Simulation summary

monoclinic EuMnSi₂O₆ [C2/c] was studied in PBE+U, where its net magnetization equals 0.00 μB/atom.
karrooite (magnesium dititanate) [Cmcm] (under biaxial strain of +1.5% in the (001) plane) was studied in GFN1-xTB (tight binding), where its atomic volume equals 10.1 A^3/atom. In the lab, unstrained MgTi2O5 (Cmcm) shows a volume of 11.37 Å³/atom (diffraction).
monoclinic Cs₃Cu₈Se₆ [C2/m] (under biaxial strain of +1% in the (001) plane) was studied in DFT (PBEsol), where its strain energy equals 0.991 meV atom⁻¹ and its average of the two in-plane principal stresses (tension taken as positive) equals 0.869 GPa.
Within EAM (force field), Ti3TaAl8 [Imm2] is found to have a Voigt–Reuss–Hill shear modulus of 17.69 GPa, a modulus of elasticity (Hill average) of 48.54 GPa, an isotropic Poisson ratio (VRH) of 0.372, a speed of sound (longitudinal, polycrystalline) of 4.450 km/s, a speed of sound (shear waves, polycrystal) of 2.009 km/s and a Debye temperature from elastic wave velocities of 262.0 K.
Within PET-OMAD-S (machine-learned potential), rhombohedral Au₂In₃Sn [R-3m] (ordered R-3m structure with 50% unlike-atom pairs) is found to have an atomic volume of 23.6 A^3/atom.
orthorhombic Fe₃CoPt₃Ni₅ [Pmm2] (under biaxial strain of +2% in the (001) plane) was studied in EAM (force field), where its atomic volume equals 11.7 A^3/atom.
Ba3B2As4 [P212121] was studied in HSE06@PBE, where its calculated E_gap equals 1.93 eV.
trigonal Co₂ZrSi₆ [P-3m1] (under biaxial strain of -1% in the (11-20) plane) was studied in PET-OMAD-S (machine-learned potential), where its strain energy equals 2.460 meV atom⁻¹ and its average of the two in-plane principal stresses (tension taken as positive) equals -2.801 GPa.